r2SCAN+SOC gives AlRh3Fe2 (space group Cmmm) a magnetic anisotropy constant of 0.30 MJ/m³, a magnetic anisotropy energy of 0.074 meV per magnetic atom, a magnetic anisotropy field of 0.58 T, a magnetic hardness parameter of 0.47 and a bound on the energy product of 327 kJ/m³. r²SCAN predicts that PtVZr2 (space group P4/mmm) has a Neel temperature of 77 K, a mean field temperature of 149 K, a Curie Weiss temperature of 141 K and a magnon bandwidth of 81 meV. r2SCAN+SOC predicts that valence-band holes in SnHgBa (space group P63/mmc) (remark: The undoped crystal's own electrons and holes change the coefficient by 10 μV/K or more up to 10²⁰ per cm³ at 300 K, up to 10²⁰ at 600 K and up to 10²⁰ at 900 K, and the second set's often at heavier doping and lower temperature too. Those values, of which some even have their sign reversed, hang on the overlap, and on giving electrons and holes the same relaxation time. r2SCAN can close a real gap) has a Seebeck coefficient at 300 K (doping 1e+18 per cm³) of 1 μV/K. r2SCAN+rVV10 gives La8As3P4 (space group C2/m) a spin polarisation of current of -12 %. r²SCAN predicts that recoil-free γ-ray resonance absorption by gold-197 in Au2PtPd6 (space group C2/m) has a quadrupole splitting (Au) of -0.12 mm/s, a field gradient Vzz (Au) of -1.12 ×10²¹ V/m² and a field gradient's asymmetry (Au) of 0.13. HSE06+SOC gives Hg2CuBSe4 (space group I-4) a undoped Seebeck coefficient with scattering by density of states (300 K) of -1061 μV/K, a undoped Seebeck coefficient with scattering by density of states (600 K) of -521 μV/K and a undoped Seebeck coefficient with scattering by density of states (900 K) of -333 μV/K. HSE06+SOC gives Ba3BN3 (space group P4/mmm) a undoped conductivity over relaxation time (600 K) of 1.6e-05 ×10¹⁸ per Ω m s. r2SCAN+rVV10 gives recoil-free γ-ray resonance absorption by gold-197 in AuCeBaSe3 (space group Cmcm) a quadrupole splitting (Au) of -1.10 mm/s, a field gradient Vzz (Au) of -9.60 ×10²¹ V/m² and a field gradient's asymmetry (Au) of 0.72. r²SCAN predicts that Nb3Ta5 (space group P4/mmm) has a lowest plasmon of 13.68 eV. r²SCAN predicts that NiRuIrPt (space group P4mm) has a field gradient Vzz (Ir) of 4.00 ×10²¹ V/m², a field gradient's asymmetry (Ir) of 0.00, a quadrupole coupling size (Ir) of 79.0 MHz and a highest NQR line (Ir) of 39.5 MHz. r²SCAN gives recoil-free γ-ray resonance absorption by osmium-189 in OsCuLi4O6 (space group C2) a quadrupole coupling (Os) of -5.81 mm/s, a field gradient Vzz (Os) of -8.15 ×10²¹ V/m² and a field gradient's asymmetry (Os) of 0.12. r2SCAN+rVV10 gives AuY3Se2 (space group Immm) a field gradient Vzz (Au) of 25.8 ×10²¹ V/m², a field gradient's asymmetry (Au) of 0.58, a quadrupole coupling size (Au) of 342 MHz and a highest NQR line (Au) of 180 MHz. r²SCAN predicts that Rh2Cr (space group Cmcm) has a Curie Weiss temperature of -609 K. DD-RSH-CAM gives a vanadium interstitial in tetragonal scheelite bismuth orthovanadate (space group I41/a) a transition level above valence band (+2/0) of 2.06 eV and a transition level below conduction band (+2/0) of 1.85 eV. r²SCAN predicts that Mn2VTi (space group Fm-3m) has a hydrostatic bulk modulus of 63.8 GPa. In the lab, LiI (Fm-3m) shows a highest zone-centre phonon of 144 cm⁻¹ (film, far-infrared transmission). HSEsol predicts that cubic lithium iodide (remark: without LO-TO splitting) has a highest zone-center phonon frequency of 143 cm-1. r²SCAN predicts that BiAu2Pd (space group P4/mmm) has a quadrupole coupling size (Au) of 195 MHz and a highest NQR line (Au) of 97.4 MHz. r2SCAN+SOC gives AuPt2Mn (space group P4/mmm) an orbital moments (spins along c, Mn) of 0.015 μB, an orbital moments (spins along c, Pt) of 0.010 μB, an orbital moments (spins along a, Mn) of 0.018 μB and an orbital moments (spins along a, Pt) of 0.012 μB. Experimentally, CaLa2S4 (Th3P4 type, I-43d) has a band gap of 2.7 eV (powder). GW (G₀W₀@r2SCAN) predicts that calcium lanthanum sulphide (space group I-42d) has a calculated band gap of 3.49 eV. r2SCAN with HSE06 band edges gives bismuth-site tin (Sn_{Bi}) in Bi6SeO12 (space group R-3) an emission width at 300 K (hole capture at charge -1) of 0.79 eV. r²SCAN gives HgAg2SF2 (space group Cmcm) a field gradient Vzz (Hg) of -54.5 ×10²¹ V/m², a field gradient's asymmetry (Hg) of 0.17, a quadrupole coupling size (Hg) of 510 MHz and a highest NQR line (Hg) of 256 MHz. r2SCAN+U predicts that Np3LaRb4O12 (space group C2/m) has an energy above hull of 16 meV/atom. r2SCAN with HSE06 band edges gives antisite barium on the zinc sublattice (Ba_{Zn}) in barium zinc niobium oxide (space group P-3m1) (under the most favorable growth conditions for the defect) a formation energy with Fermi level at valence band top (charge 0) of 2.89 eV. r²SCAN predicts that In2PtRh (space group P4/mmm) has a field gradient Vzz (Pt) of -10.6 ×10²¹ V/m², a field gradient's asymmetry (Pt) of 0.00 and a field gradient Vzz (Rh) of -0.19 ×10²¹ V/m². r²SCAN predicts that AlIrY4 (space group F-43m) has a field gradient Vzz (Ir) of 28.0 ×10²¹ V/m², a field gradient's asymmetry (Ir) of 0.00, a quadrupole coupling size (Ir) of 552 MHz and a highest NQR line (Ir) of 276 MHz. r2SCAN with HSE06 band edges gives a fluorine interstitial (F_{i}) in rhombohedral lanthanum oxide fluoride (under the most favorable growth conditions for the defect) a formation energy with Fermi level at valence band top (charge +1) of 0.04 eV. r²SCAN gives Fe2VNb (space group P4/mmm) a spin wave stiffness of 1160 meV Å² and an exchange stiffness of 21 pJ/m. r²SCAN gives Y4PtInGe4 (space group C2/m) a field gradient Vzz (Pt) of 13.4 ×10²¹ V/m² and a field gradient's asymmetry (Pt) of 0.48. r²SCAN predicts that Ce2RuRh3P4 (space group P-4m2) has an electrons per atom (filled shells, Rh 4d) of 8.2, a band centre from the Fermi level (filled shells, Rh 4d) of -3.59 eV, an electrons per atom (filled shells, P 3p) of 3.4 and a band centre from the Fermi level (filled shells, P 3p) of -4.67 eV. r2SCAN with HSE06 band edges gives barium-site lanthanum (La_{Ba}) in hexagonal perovskite MgBa3Sb2O9 (2b lattice site, (x, y, z) = (0, 0, 0.25), growth limit where this defect forms most easily) a formation energy with Fermi level in mid gap of 0.39 eV. r2SCAN+SOC predicts that CrMnLiF6 (space group P-31c) has a magnetic anisotropy constant of -0.059 MJ/m³ and a magnetic anisotropy energy of -0.019 meV per magnetic atom. r2SCAN with HSE06's shift gives amorphous As16Te58Se26 a calculated Tauc gap of 0.827 eV and a refractive index at 1550 nm of 3.926.